DFT results

LiZnC12 [P6/mmm], on the lattice of LiMgC12; LDA; calculated energy gap 0.0 eV
Sn2CSi [R3m], -1% equibiaxial strain in (0001); GGA-PBE; electronic DOS in a window of about ±0.2 eV centered on the Fermi energy 0.224 states/eV per atom; average vF 3.820 10⁵ m/s; total energy per atom referenced to zero strain 2.292 meV/atom; average of the two in-plane principal stresses (tension taken as positive) -1.474 GPa
Ni3ZnNb2O9 [P3c1]; PBE+U; V/N 11 A^3/atom
MgSc7 [P-6m2]; PET-OMat-S (machine-learned potential); V/N 24 A^3/atom
GeSi2N4 [P21/m], pressure: 5 GPa; GGA-PBEsol; direction-averaged hole mass mh (harmonic mean) 1.125 m_e
Cu4Ni4Nb5 [I4/m]; GGA-PBE; E_f 0.1 eV per atom
Cd2AsI [R3m], at the lattice parameters of Cd2AsBr; PBE+D3(BJ) (remark: doubtful); elastic stiffness constant C44 3.29 GPa; Poisson's ratio (Voigt–Reuss–Hill average) 0.384
ZnPbTl2Br6 [P4/mmm], pressure: 1.5 GPa; SevenNet-0 (machine-learned potential); V/N 34 A^3/atom
HfTiGe2 [P-6m2]; GGA-PBEsol (remark: without LO-TO splitting); highest-frequency Γ mode without LO–TO splitting 310 cm⁻¹
VAg3O4 [C2/c], -0.75% equibiaxial strain in (001); PET-OMAD-S+D3(BJ) (machine-learned potential); V/N 13 A^3/atom [measured: unstrained VAg3O4 (C2/c): volume = 14.58 Å³/atom (100 K, diffraction)]
TlCsBr3 [Fm-3m]; r²SCAN; calculated energy gap 0.6 eV
PbTiBa2O6 [Amm2]; MACE-MPA-0 (machine-learned potential); lowest q = 0 optical phonon frequency ν_opt (minus sign if imaginary) 67.63 cm⁻¹
rock-salt VO; LAK (remark: not the ground state; doubtful); electronic DOS in a window of about ±0.2 eV centered on the Fermi energy 1.248 states/eV per atom; average vF 3.921 10⁵ m/s
zinc-blende ZrC; PET-MAD-S 1.6 (machine-learned potential); incompressibility 152 GPa [measured: ZrC (NaCl type (B1), Fm-3m): bulk modulus = 214.2 GPa (298 K, porous sample, density 6.118 g/cm3)]
Cs2InTiH6 [Fm-3m]; GGA-PBEsol; electronic DOS in a window of about ±0.2 eV centered on the Fermi energy 0.638 states/eV per atom; spin polarisation in the vicinity of the Fermi level 99.99 %; max. atomic spin moment ms 0.754 μB
AlScY2O6 [Fm-3m]; PET-OMat-S (machine-learned potential); V/N 11 A^3/atom
MgZn [P-6m2], +0.75% biaxial strain in the (0001) plane; GGA-PBEsol (remark: without LO-TO splitting); highest-frequency Γ mode without LO–TO splitting 298 cm⁻¹
AlIn5N2Sb4 [P3m1]; GGA-PBE; E_f 0.2 eV per atom
SnGeSe2 [Pmc21]; LDA; V/N 24 A^3/atom
Mo2S3Te [Imm2], pressure: 2 GPa; PBE+D3(BJ); V/N 18 A^3/atom
AlGaN2 [P3m1], -1% equibiaxial strain in (11-20); SevenNet-0 (machine-learned potential); V/N 11 A^3/atom
Al3Ga5N8 [P3m1]; r²SCAN; lattice parameter a 3.156 Å; cell length c 20.49 Å; density ρ 5.090 g/cc; mean nearest-neighbour distance 1.914 Å
ZnMg5S5Se [P2]; PET-OMAD-S (machine-learned potential); E_f -1.3 eV per atom
FeSrBO4 [Ccc2]; r²SCAN; calculated band gap on the k-point mesh, which may exceed the true gap (0 if below 0.1 eV) 2.57 eV
MgCaF4 [Cmc21]; GGA-PBEsol (remark: doubtful: it includes the strain energy of another functional's geometry); E_f -3.7 eV per atom
Cs2SeBr6 [Fm-3m], -1.2% uniaxial deformation along [111]; PBE+D3; total energy per atom referenced to zero strain 0.363 meV/atom; axial stress under uniaxial loading (tensile positive) -0.269 GPa
Hf3TiO8 [Immm], +2.25% biaxial strain in the (001) plane; GGA-PBEsol (remark: doubtful); average electron effective mass 1.44 m_e
NaBiO2 [C2/m]; MACE-MPA-0 (machine-learned potential); E_f -1.4 eV per atom
Ge [Ia-3]; Tersoff (force field); Hill-averaged shear modulus GH 37.67 GPa; isotropic Young's modulus in the Voigt–Reuss–Hill (VRH) scheme 96.28 GPa; relative total energy (P63/mmc phase taken as zero) 262.9 meV/atom [measured: Ge (Fd-3m): shear modulus = 54.5 GPa (isotropic aggregate from single-crystal elastic data), Young's modulus = 129 GPa]
TaSbO5 [Pm]; MACE-MPA-0+D3(BJ) (machine-learned potential) (remark: doubtful; without LO-TO splitting); highest-frequency Γ mode without LO–TO splitting 874 cm⁻¹
MgSn2O5 [Cmcm]; LAK; calculated energy gap 2.8 eV
Zr3HfS8 [P-4m2]; r²SCAN+D3(BJ) (remark: without LO-TO splitting); highest-frequency Γ mode without LO–TO splitting 388 cm⁻¹